We ran PET-OMat-S (machine-learned potential) on CuH2N [I-4] (at 2 GPa) and found that its volume is 10.2 Å³ per atom.

When rock-salt hafnium monocarbide [Fm-3m] is calculated with rSCAN, the volume is 12.4 Å³ per atom.

When K10N3Br [P-6m2] is calculated with PW91, the volume is 36.2 Å³ per atom.

When fcc wolfram is calculated with DFT (PBEsol), the volume is 16.0 Å³ per atom. Experiment gives W (Im-3m) a volume of 15.85 Å³/atom (diffraction).

When MoGe2 [Pnma] (+1.2% uniaxial strain along [100]) is calculated with DFT (PBEsol), the volume is 15.6 Å³ per atom. Measurements on unstrained MoGe2 (Pnma) find a volume of 15.65 Å³/atom (diffraction).

When SnZrWSe6 [P3m1] is calculated with rev-vdW-DF2, the volume is 23.9 Å³ per atom.

We ran PET-OMat-S (machine-learned potential) on Zr6MnTe2 [P-62m] (+1.5% biaxial strain in the (10-10) plane) and found that its volume is 21.7 Å³ per atom.

When NiAs-type AlP [P63/mmc] (-0.5% biaxial strain in the (0001) plane) is calculated with GFN1-xTB (tight binding), the volume is 17.5 Å³ per atom.

We ran GFN1-xTB (tight binding) on omega-phase titanium (at 4 GPa) and found that its volume is 17.8 Å³ per atom. Experimentally, Ti (P63/mmc) at ambient pressure has a volume of 17.66 Å³/atom (diffraction).

When GeWO5 [I4mm] is calculated with MACE-MPA-0 (machine-learned potential), the volume is 16.7 Å³ per atom.

We ran PBE+U on HgMnV3O10 [C2/m] and found that its volume is 14.0 Å³ per atom.

We ran DFT (r2SCAN) on zirconium orthogermanate [P-4m2] and found that its volume is 10.7 Å³ per atom. Experiment gives ZrGeO4 (I41/a) a volume of 10.41 Å³/atom (diffraction).

When IrRh [Pmmm] (ε_[001] = -1.5%, uniaxial) is calculated with DFT (r2SCAN), the volume is 13.9 Å³ per atom.

When WRu3O8 [Cmmm] is calculated with revPBE, the volume is 11.1 Å³ per atom.

When monoclinic indium(II) selenide [C2/m] (under biaxial strain of +2.4% in the (001) plane) is calculated with PET-MAD-S 1.6+D3(BJ) (machine-learned potential), the volume is 26.6 Å³ per atom.

When MgCdZn2Te4 [Pm] is calculated with DFT (PBE), the volume is 32.3 Å³ per atom.